Computed values

GFN1-xTB (tight binding) run on Mo2SSe3 in P3m1, +1% biaxial strain in the (0001) plane (remark: doubtful: it relaxed to a cell whose proportions differ from the given one's by over 8%) finished: computed energy gap = 0.68 eV
GFN1-xTB (tight binding) run on BAs, two-dimensional crystal finished: computed energy gap = 0.47 eV
r2SCANh run on scandium aluminum nitride ScAlN2 in R-3m finished: computed energy gap = 1.88 eV
GW (G0W0@PBE) run on BiSbSeTe2 in R3m, +3.6% biaxial strain in the (0001) plane (remark: doubtful: the step to a band edge, which was taken from another method's bands, may not hold here) finished: computed energy gap = 0.00 eV
DFT (PBE) run on Sc3CoBC3 in Cm, +0.75% uniaxial strain along [100] finished: computed energy gap = 0.00 eV
r2SCAN meta-GGA run on hafnium tungsten molybdenum nitride HfW3Mo2N6 in P-3m1 finished: computed energy gap = 0.00 eV
DFT (PBEsol) run on indium gallium aluminum nitride In4Ga3AlN8 in P3m1, -0.5% biaxial strain in the (11-20) plane finished: computed energy gap = 0.00 eV
WC run on Sb2GaP2As in P3m1 finished: computed energy gap = 0.00 eV
DFT (PBEsol) run on chromium manganese sulfide Cr3MnS4 in P2/m (remark: not the ground state) finished: computed energy gap = 0.00 eV
HSE06@PBE run on GeSi3O8 in P3, +2% biaxial strain in the (10-10) plane finished: computed energy gap = 6.15 eV
HSE06@PBE run on gallium selenide Ga2Se3 in P6122, at 4.5 GPa finished: computed energy gap = 2.00 eV; vs lab value: Ga2Se3 (β, Cc) at ambient pressure: band gap 1.98 eV (300 K, electrical)
HSE06 hybrid DFT run on lithium vanadium oxide Li3VO4 in Pmn21 finished: computed energy gap = 5.71 eV; vs lab value: optical gap 3.87 eV (single crystal, UV-visible transmission edge)